L10 CoPt [P4/mmm], (110) surface, 3.8 Å film; DFT-PBEsol; magnetic moment per atom: 1.25 Bohr magnetons per atom
trigonal ZrMo2O8 [P-3m1], freestanding sheet, 1 layer; PBE+D3(BJ); enthalpy of formation: -2.33 eV atom⁻¹
tetragonal RbKTc2O8 [I-4]; DFT-PBEsol; enthalpy of formation: -1.81 eV atom⁻¹
Nb2Cr2CN [P4mm], (110) surface, 8.6 Å film; WC; density of states N(E) averaged over approximately EF ± 0.2 eV: 0.623 states/eV per atom
Mn2CoO3 [Immm], (001) surface, 17.8 Å film; DFT-PBEsol; electron work function: 3.79 eV
tetragonal V2CN (110) surface [P4/mmm], 4.1 Å film; MACE-MPA-0 (machine-learned potential); surface energy: 1.30 J/m²
orthorhombic Mg4ZnO5 [Immm]; DFT-PBE; lowest zone-centre optic mode frequency (negative when imaginary): 130.5 cm⁻¹
rhombohedral Ga2TeSe [R3m], freestanding sheet, 2 layers; PBE0@PBE; theoretical minimum direct band gap: 2.246 eV; vs lab value: GaTe0.5Se0.5 (alloy, monoclinic, C2/m): band gap = 1.8 eV (nanostructure, photoluminescence)